Computed values

Calculations on Al8Cu3Rh (C2) with MACE-MPA-0 (machine-learned potential) yield a bulk modulus of 117 GPa.
Calculations on ordered CdI1.5Cl0.5 (R-3m) (+1.6% (0001) biaxial strain) with PET-OMAD-S+D3(BJ) (machine-learned potential) yield an energy relative to the unstrained cell of 2.688 meV/atom and a mean in-plane stress, positive in tension of 0.841 GPa.
Calculations on ScGa2Y3N6 (C2/m) (on the lattice of ScGa2In3N6) with PBE0 yield a calculated smallest direct gap of 2.955 eV.
With PET-OMat-S (machine-learned potential), we obtain for MoTi (Pm-3m) a volume of 15.8 Å³/atom.
Calculations on TiCaO3 (Pm-3m) (lattice parameters set to CaZrO3 values) with DFT (r2SCAN) yield a calculated band gap of 1.89 eV. In experiments on unstrained TiCaO3 (orthorhombic perovskite, Pnma), the band gap is 3.46 eV.
Calculations on Sn2SbNbO6 (Pmm2) with DFT (PBE) (remark: doubtful) yield a hole mass (harmonic mean over directions) of 2.072 m_e.
Calculations on Cd2BaP2 (P-3m1) with PET-OMAD-S (machine-learned potential) yield a lowest optical phonon at the zone centre (negative if imaginary) of 67.20 cm⁻¹.
With PW91, we obtain for a sheet of MoSe2 (in-plane εxx = εyy = -1%) a calculated smallest direct gap of 1.692 eV.
With rSCAN, we obtain for Ni2CoFeB4 (Pmm2) a net magnetic moment of 0.23 μB/atom.
Calculations on ordered ZnSe0.5Te0.5 (R3m) (+1.2% (0001) biaxial strain) with PET-MAD-S 1.6 (machine-learned potential) yield a volume of 26.0 Å³/atom.
With DFT (PBEsol), we obtain for ordered LiTa0.5Nb0.5O3 (R3) ([1-100], [11-20] shear strain component = +3%) a mean electron effective mass of 0.97 m_e.
Calculations on rock-salt ScAs (Fm-3m) with DFT (r2SCAN) yield a volume of 20.6 Å³/atom. When it is measured, the volume is 20.39 Å³/atom (diffraction).
With DFT (r2SCAN), we obtain for Sr2HfSnO6 (Fm-3m) (at 4.5 GPa) a volume of 13.3 Å³/atom.
Calculations on rock-salt KF with DFT (PBE) yield a volume of 19.9 Å³/atom. Experimentally, it has a volume of 19.11 Å³/atom (diffraction).
Calculations on ZnSiN2 (P3m1) with PBE+D3(BJ) yield a bulk modulus of 180 GPa.
Calculations on a sheet of In2SeS (-1% biaxial strain in its plane) with HSE03 (remark: doubtful) yield an electron affinity of 4.34 eV.
With DFT (PBEsol), we obtain for InAl3NAs3 (Cm) (+3% biaxial strain in the (001) plane, other dimensions held) an energy relative to the unstrained cell of 19.85 meV/atom and a mean in-plane stress, positive in tension of 4.990 GPa.
With MACE-MPA-0 (machine-learned potential), we obtain for ordered CdS0.75Te0.25 (P3m1) a lowest optical phonon at the zone centre (negative if imaginary) of 25.86 cm⁻¹.
With DFT (PBE), we obtain for In3Ga3AlSb7 (R3m) (-3% uniaxial strain along [0001]) an energy relative to the unstrained cell of 6.959 meV/atom and a uniaxial stress, positive in tension of -2.214 GPa.
Calculations on ordered BaZr0.5Ti0.5O3 (Fm-3m) (-1.6% (110) biaxial strain) with hybrid DFT (HSE06) yield a calculated smallest direct gap of 3.883 eV.
Calculations on cuprite-type Ag2O (-1.6% (001) biaxial strain) with DFT (PBEsol) yield an energy relative to the unstrained cell of 0.178 meV/atom and a mean in-plane stress, positive in tension of -0.100 GPa.
With MACE-MPA-0 (machine-learned potential), we obtain for Ba2HgZnO4 (P2) a bulk modulus of 64 GPa.
With GFN1-xTB (tight binding), we obtain for ordered Si0.5Ge0.5 (P-6m2) (external pressure of 0.5 GPa) a volume of 22.9 Å³/atom.
Calculations on cubic perovskite AlLaO3 (+1% (001) biaxial strain) with DFT (PBE) yield an energy relative to the unstrained cell of 2.291 meV/atom and a mean in-plane stress, positive in tension of 3.446 GPa.
With LDA+SOC, we obtain for a sheet of W2Se3Te (-1% biaxial strain in its plane) (remark: doubtful) an electron affinity of 4.08 eV.
With DFT (PBE), we obtain for Co7Y2B3 (P6/mmm) a formation energy of -0.40 eV/atom.
Calculations on VHfO4 (Cmmm) with PET-OMat-S (machine-learned potential) yield a volume of 11.5 Å³/atom.
With DFT (r2SCAN), we obtain for LaScTa2O8 (Cm) a mean electron effective mass of 1.51 m_e.
Calculations on As3Sb (Pm) (-0.8% [001] uniaxial strain) with DFT (PBEsol) yield a longest distance from Sb to its first shell of neighbours of 3.034 Å and a mean transverse strain of 0.087 %.
With CHGNet 0.3.0 (machine-learned potential), we obtain for alpha-Sn a volume of 36.9 Å³/atom. As measured, Sn (Fd-3m) has a volume of 34.19 Å³/atom (diffraction).
With DFT (PBE), we obtain for SnReTe4 (P3m1) a calculated band gap of 0.00 eV.
With DFT (LDA), we obtain for ordered In0.5Ga0.5Te (P-6m2) (remark: without LO-TO splitting) a highest zone-center phonon frequency of 280 cm-1.